Calculated properties

formula & space group & observed & functional & remark & lattice constant a [Å] & lattice constant c [Å] \\
\hline
Cs2O12TeW3 & P6_3 & a = 7.328, c = 12.408 Å (296 K, diffraction) & RPBE & it relaxed far from the starting structure & 7.467 & 13.681 \\